DFT results

## LiLaCdAs2 (P3m1)
hybrid DFT (HSE06) results
calculated smallest direct gap: 1.36 eV

## NaVCl3 (R-3)
r2SCAN+U results
ΔE_f: -1.79 eV atom⁻¹

## rhombohedral SnAuY (R3m)
DFT (LDA) results
ΔE_f: -0.93 eV atom⁻¹

## tetragonal PaF₅ (I422)
r2SCAN+rVV10 results
ΔE_f: -3.91 eV atom⁻¹

## rhombohedral Ga₃Li₈ (R3̄m)
DFT (PBE) results
ρ_calc: 2.53 g/cm^3
cohesion energy: 2.12 eV atom⁻¹
D(E_F): 0.35 per eV per atom

## monoclinic WCrO₄ (C2/m)
DFT (PBE) results
atomic volume: 10.6 Å3/atom

## rhombohedral ordered Sr₀.₅Ca₀.₅FeO₃ (R32)
r2SCAN+U results
maximum on-site magnetic moment: 3.48 μB
net magnetization: 0.84 T
Fermi-level spin polarization magnitude: 100 %
FM stabilisation energy against the most favourable competing order: 61 meV per magnetic atom

## monoclinic VO₂F (Cm)
r2SCAN+U+rVV10 results
ρ_calc: 3.71 g/cm^3
energy above the lowest-energy combination of other phases: 85 meV per atom

## monoclinic AlAgSiS₄ (Pc)
DFT (PBE) results
ρ_calc: 3.07 g/cm^3
energy above the lowest-energy combination of other phases: 33 meV per atom
cohesion energy: 3.95 eV atom⁻¹

## cubic Fe₂BO₄ (Fd3̄m)
r2SCAN+U results
ΔE_f: -1.80 eV atom⁻¹

## orthorhombic ScSbO₄ (Cmmm)
DFT (r2SCAN) results
ΔE_f: -2.55 eV atom⁻¹

## monoclinic YKSiS₄ (P2₁)
DFT (r2SCAN) results
r2SCAN electronic dielectric constant: 4.30

## tetragonal CoF₂ (P4₂/mnm)
r2SCAN+rVV10 results
atomic volume: 11.4 Å3/atom
measured: volume 11.68 Å³/atom (diffraction)

## hexagonal GaCs₃Te₃ (P6̄2m)
r2SCAN+rVV10 results
energy above the lowest-energy combination of other phases: 31 meV per atom

## trigonal ordered Hg₀.₅Cd₀.₅S (P3m1)
DFT (r2SCAN) results
ΔE_f: -0.51 eV atom⁻¹

## monoclinic Ba₂BC₃N₃ (Cm)
DFT (r2SCAN) results
ρ_calc: 3.52 g/cm^3
energy above the lowest-energy combination of other phases: 289 meV per atom
cohesion energy: 5.81 eV atom⁻¹

## tetragonal FeCaSi (P4/nmm)
DFT (r2SCAN) results
ρ_calc: 3.57 g/cm^3
energy above the lowest-energy combination of other phases: 43 meV per atom
cohesion energy: 4.17 eV atom⁻¹
D(E_F): 0.09 per eV per atom

## cubic NbSrO₃ (Fd3̄m)
DFT (r2SCAN) results
atomic volume: 14.8 Å3/atom
measured: NbSrO3 (Pnma): volume 13.07 Å³/atom (diffraction)

## Pb3Zn3V2TeO14 (P321)
DFT (r2SCAN) results
r2SCAN electronic dielectric constant: 4.24

## rhombohedral Ca₅Sb₂Te₃Cl₁₀ (R3̄m)
r2SCAN with spin-orbit coupling results
r²SCAN spin-splitting energy ΔE at the VBM: 0.000 meV
r2SCAN-calculated Rashba SOC parameter α of the VB edge: 0.00 eV Å
r²SCAN spin-splitting energy ΔE at the CBM: 0.000 meV
Rashba parameter at the conduction band minimum (r2SCAN): 0.00 eV Å
valley splitting at the valence band maximum (r2SCAN): 0.000 meV

## TaTeSe (P63mc)
rev-vdW-DF2 results
remark: the magnetic order is undecided
maximum on-site magnetic moment: 0.15 μB
net magnetization: 0.05 T
Fermi-level spin polarization magnitude: 12 %
FM stabilisation energy against the most favourable competing order: 3 meV per magnetic atom

## orthorhombic BiPt₂Pd₆Gd (Amm2)
DFT (r2SCAN) results
bulk modulus B: 157 GPa

## cubic AlZnSc₆O₂ (Fm3̄m)
DFT (r2SCAN) results
calculated E_g: 0.00 eV

## trigonal Al₃Fe₂NaO₉ (P3̄)
hybrid DFT (HSE06) results
bandgap calculated with the HSE06 hybrid functional: 2.59 eV

## cubic SnCoHf (F4̄3m)
DFT (r2SCAN) results
ρ_calc: 10.40 g/cm^3
energy above the lowest-energy combination of other phases: 38 meV per atom
cohesion energy: 5.14 eV atom⁻¹
D(E_F): 1.04 per eV per atom

## tetragonal Ir₂YP₂ (I4/mmm)
DFT (PBE) results
ΔE_f: -0.86 eV atom⁻¹

## orthorhombic PdOs₅Re₄ (Amm2), NM calculation
DFT (r2SCAN) results
bulk modulus B: 395 GPa

## hexagonal Cr₂Ti (P6/mmm), NM calculation
DFT (r2SCAN) results
atomic volume: 13.0 Å3/atom
measured: Cr2Ti (P63/mmc): volume 14.05 Å³/atom (diffraction)

## Ca2ScIrO6 (C2/m)
DFT (r2SCAN) results
magnetization M: 0.20 Bohr magnetons per atom

## monoclinic WHg₂O₄ (C2/c)
r2SCAN+U results
ΔE_f: -1.44 eV atom⁻¹
measured: WHg2O4 (phase not stated): formation enthalpy -958 kJ/mol (298 K)

## Cs2Mn3Te4 (Ibam)
a test of r2SCAN+rVV10's magnetic order (no splitting calculated) results
mean altermagnetic spin-splitting energy calculated with the HSE06 hybrid functional: 0.000 eV

## hexagonal Al₂Ag₃Ca (P6/mmm)
DFT (r2SCAN) results
atomic volume: 19.7 Å3/atom